monoclinic BiSrO3 (-1.5% (010) biaxial strain) was studied in DFT-PBEsol, where its volume equals 15.1 Å³/atom. In experiments on unstrained BiSrO3 (P21/c), the volume is 15.38 Å³/atom (diffraction).